DFT results

copper diphosphide (CuP₂) (#14)
functional: HSE06 hybrid DFT
calculated width of the largest electronic gap close to E_F: 1.465 eV
calculated energy of the lowest unoccupied state relative to the highest occupied state: 1.465 eV
observed: band gap = 1.51 eV (optical absorption edge at room temperature)

WMo, (010) film, about 9 Å thick ({110} on the underlying cubic axes)
functional: DFT-LDA
vacuum work function: 5.0 eV

CaAu₂Cd (#225), (110) facet, 9.7 Å slab
functional: DFT-LDA
vacuum work function: 3.8 eV

ZrMoN₂ (#187)
functional: DFT (PBEsol)
elastic stiffness coefficient c33: 616.3 GPa
elastic stiffness coefficient c44: 176.9 GPa

ordered Ga₀.₅Al₀.₅BN₂ (#8)
functional: PBE+D3(BJ)
effective mass of electrons: 0.73 m0

ordered In₀.₂₅Ga₀.₇₅P₀.₅As₀.₅ (#25), neutral phosphorus-site vacancy (next to 2 Ga and 2 In), in-plane biaxial strain of +1%, (001)-oriented ({001} in the tetragonal setting), supercell size 32 atoms
functional: DFT (PBE)
remark: doubtful
total spin magnetic moment of the cell: 0.444 μ_B
max. atomic spin moment m_s: 0.038 μ_B

beta-gallium(II) sulfide (#194), two-dimensional (2D) nanosheet, 4L
functional: PBEsol+D3
remark: doubtful
orientationally averaged effective hole mass (harmonic average): 5.201 m0

LaNiZn (P-62m), (10-10) surface, 12.3 Å film
functional: MACE-MPA-0 (machine-learned potential)
surface energy: 1.0 J m⁻²

alpha-NaFeO2-type potassium bismuth sulfide
functional: r2SCAN meta-GGA
unit-cell edge length a: 4.128 angstrom
length of lattice vector c: 22.19 angstrom
observed: a = 4.12, c = 22.09 Å (single crystal, single-crystal X-ray diffraction)

BiSbSe₂Te (#160)
functional: MACE-MPA-0+D3(BJ) (machine-learned potential)
E_f: -0.3 eV/atom

Rb₂PtC₂ (#164)
functional: HSE06@PBE
calculated energy gap: 1.9 eV

In₂GaP₂Sb (#156), (112̄0) facet, 8.5 Å slab
functional: WC
remark: doubtful: it includes the strain energy of another functional's geometry
surface energy: 0.4 J m⁻²

rutile NiF2 (P42/mnm)
functional: r2SCAN meta-GGA
max. atomic spin moment m_s: 1.748 μ_B
observed: ordered moment = 2 μB (rutile, for Ni)

MgMnO2 (C2/m), Cr substituting for Mn, 1 in 8
functional: DFT (PBEsol)
total spin magnetic moment of the cell: 1.058 μ_B
max. atomic spin moment m_s: 4.014 μ_B

In₆TeSe₃S₂, two-dimensional (2D) nanosheet
functional: HSE06@PBE
calculated energy gap: 2.4 eV

Ge₃C (#115), aluminum-for-carbon substitution, substitution level 1/8
functional: DFT (PBEsol)
substitutional energy: -0.7 eV